Computed values

compound, symmetry, method, E_f [eV per atom], experiment
ordered AuIn₀.₅Ga₀.₅, "P2₁/m, monoclinic", r2SCAN+rVV10, -0.23, -
1T-NiTe₂, "P3̄m1, trigonal", r2SCAN+rVV10, -0.24, formation enthalpy -21 kcal/mol (298 K)
La2SnAs, R-3m, r2SCAN+rVV10, -1.27, -
Al₃₁Si, "Pm3̄m, cubic", r²SCAN, 0.02, -
SrI2-type CaCl₂, -, r²SCAN, -2.73, "CaCl2 (Pnnm): formation enthalpy -795.1 kJ/mol (298 K, Kubaschewski thermochemical tables)"
Ge₂Hf, "Cmcm, orthorhombic", r2SCAN+rVV10, -0.52, -
betaII-Li₃O₄V, -, r²SCAN, -2.55, -
Hf2BN, Cmcm, r2SCAN+rVV10, -1.40, -
Ag₂F₆Te, "P4₂/mnm, tetragonal", r2SCAN+rVV10, -1.70, -
pyrite-type ZnSe2, Pa-3, r2SCAN+rVV10, -0.44, -
Ge₇Sc₃, "Cmmm, orthorhombic", GGA-PBEsol, -0.56, -
Ca₃SnTe₄, "R3̄m, rhombohedral", r2SCANh, -1.52, -